DFT results

CsLuS2 (R-3m) / PBEsol (remark: doubtful) / c-axis length: 23.72 angstrom [measured: a = 3.98, c = 23.91 Å]
AlB2-type titanium diboride (P6/mmm, #191), uniaxial strain ∥ [11-20]: -0.75% / r2SCAN / c-axis length: 3.227 angstrom / crystal density: 4.544 g/cm^3 / mean nearest-neighbor separation: 1.949 angstrom / minimum first-shell distance around Ti: 2.370 angstrom / maximum distance from Ti to its first-shell neighbors: 2.379 angstrom / average transverse strain: 0.102 % [measured: unstrained TiB2 (hexagonal, P6/mmm): a = 3.032, c = 3.222 Å, density = 4520 kg/m³]
hexagonal beta-CuCNS, -1% (10-10) biaxial strain / r2SCAN / c-axis length: 10.80 angstrom / crystal density: 3.000 g/cm^3 / mean nearest-neighbor separation: 1.465 angstrom / minimum first-shell distance around Cu: 1.877 angstrom / maximum distance from Cu to its first-shell neighbors: 1.877 angstrom / perpendicular strain ε⊥ along the (10-10) normal: 1.235 % [measured: unstrained CuCNS (β, 2H, P63mc): a = 3.856, c = 10.97 Å (single crystal, X-ray diffraction); unstrained CuCNS (phase not stated): density = 2843 kg/m³ (298 K)]
ordered Mg₀.₅Zn₀.₅C₂N₂S₂ (I-4, #82) / r2SCAN (remark: doubtful: two programs disagree under PBEsol) / c-axis length: 5.007 angstrom